| Formula | Space group | System | Functional | Remark | E_vac − E_CBM [eV] | measured |
|---|---|---|---|---|---|---|
| Sn₆SSe₅ | C2/m | (010) surface plane, t_film = 12.6 Å | r2SCAN meta-GGA | - | 3.8 | - |
| Mo₂SeTe₃ | Cm | nanosheet, 3 ML | DFT-LDA | doubtful | 4.7 | - |
| K₂TlVSe₄ | I-42m | (001) surface plane, t_film = 15.3 Å | r2SCAN meta-GGA | - | 4.4 | - |
| GeSe | Imm2 | (100) surface plane, t_film = 11.3 Å | MS-PBEl | - | 4.1 | GeSe (Pnma): electron affinity 4.27 eV (ionisation energy less the band gap) |
| low-cristobalite AlPO4 | C2221 | (110) surface, 5.1 Å film | LAK | - | 2.3 | - |
| Y₂VAsO₈ | I-4m2 | (100) surface plane, t_film = 7.1 Å | DFT (PBEsol) | - | 4.0 | - |
| SbS₂ | C2/m | nanosheet, thickness 1 layer | DFT-LDA | - | 3.6 | - |
| ZrP₂O₆F₂ | - | nanosheet | r2SCAN+SOC | - | 3.4 | - |
| MgBeSe₂ | P3m1 | (11-20) surface plane, t_film = 7.8 Å | PBE0@PBE | - | 2.3 | - |
| Pb₆Se₅Te | C2/m | (010) surface plane, t_film = 19.6 Å | revTPSS | - | 4.1 | - |
| Mo₄S₅Se₂Te | Pm | nanosheet, 3 ML | vdW-DF-cx | doubtful | 3.8 | - |
| YSbS₃ | P2₁/m | (010) surface plane, t_film = 12.2 Å | DFT-LDA | - | 3.9 | - |
| La₂LuScO₆ | P-6m2 | (11-20) surface plane, t_film = 3.8 Å | r2SCAN meta-GGA | - | 1.7 | - |
| layered antiperovskite Na₄OI₂ | - | (100) surface plane, t_film = 6.9 Å | r2SCAN meta-GGA | - | 2.0 | - |
| chalcopyrite CuGaSe₂ | - | (110) surface plane, t_film = 7.9 Å | HSEsol | - | 3.9 | CuGaSe2 (I-42d): electron affinity 4 eV |
| BaSiF₆ | Fm-3m | (001) surface plane, t_film = 12.8 Å | DFT (PBEsol) | - | 1.7 | - |